Within DFT-PBEsol, AsPdS (space group P213, cubic) is found to have an average volume per atom of 17 Å³ per atom. Measurements on it find a volume of 17.56 Å³/atom (diffraction).